DFT results

At the r2SCAN+rVV10 level, tetragonal LaSbTe (space group I4/mmm, tetragonal) shows a computed E$_{g}$ of 0.00 eV.

At the HSE level, orthorhombic cesium beryllium aluminum sulfide CsBe$_{2}$AlS$_{4}$ (space group Ima2, orthorhombic) shows a computed E$_{g}$ of 4.54 eV.

According to HSE, rhombohedral CsSbF$_{6}$ (cesium hexafluoroantimonate) (space group R-3, rhombohedral) has a computed E$_{g}$ of 7.83 eV.

According to vdW-DF-cx, tetragonal silver tungsten selenide Ag$_{2}$WSe$_{4}$ (space group I-42m, tetragonal) has an atomic volume of 25.9 Å3/atom.

According to r²SCAN, Y6MoO12 (space group R-3) has a volumetric mass density of 5.33 g/cc, an energy relative to the most stable decomposition products of -1 meV atom⁻¹ and a crystal binding energy relative to isolated atoms of 6.95 eV per atom.

According to GGA-PBEsol, Sb in Ir at 700 °C and +0.5 GPa (remark: positive pressure is hydrostatic tension) has a solute-vacancy binding energy E$_{b}$ of 0.683 eV, a solute relaxation volume Ω$_{rel}$ of 5.04 Å³ and a pre-exponential frequency factor of 2.22 THz.

At the r2SCAN+rVV10 level, rhombohedral Ba$_{2}$CuO$_{2}$I (space group R-3m, rhombohedral) shows a formation enthalpy of -2.16 eV per atom.

At the r²SCAN level, hexagonal nickel tantalum sulfide NiTa$_{3}$S$_{6}$ (space group P6$_{3}$22, hexagonal) shows a net spin moment of 0.00 μB per atom.

At the r²SCAN level, rhombohedral BaHf(BO$_{3}$)$_{2}$ (space group R-3, rhombohedral) shows an atomic volume of 13.0 Å3/atom. As measured, BaHf(BO3)2 (R3c) has a volume of 13.00 Å³/atom (295 K, diffraction).

At the r²SCAN level, orthorhombic Pd-Tl-Pb compound PdTlPb (space group Fmmm, orthorhombic) shows an atomic volume of 23.1 Å3/atom.

At the r²SCAN level, Ca2GaPaO6 (space group P21/c) shows an atomic volume of 12.8 Å3/atom.

At the r²SCAN level, cubic Ru-Zr-Sn compound Ru$_{2}$ZrSn (space group Fm-3m, cubic) shows a net spin moment of 0.00 μB per atom.

At the r²SCAN level, cubic Ce-Rh compound CeRh$_{3}$ (space group Pm-3m, cubic) shows a formation enthalpy of -0.66 eV per atom.

At the r²SCAN level, trigonal holmium nickel telluride HoNiTe$_{2}$ (space group P-3m1, trigonal) shows a formation enthalpy of -0.92 eV per atom.

At the VASP (PBE) level, the anion-first ZnCdSe$_{2}$-on-GaIn$_{3}$As$_{4}$ heterojunction at a strain of +0% (remark: positive if it keeps its carrier in the second material) shows a valence band discontinuity of 0.281 eV and a ΔE$_{CB}$ of 0.646 eV.

At the DFT code (PBEsol) level, SiO2: α-quartz with 1 Al, 1 N and 1 H added, and 2 O and 1 Si removed, in charge state +2, structure 1a3731 shows a total energy change from the initial state of -0.18 eV.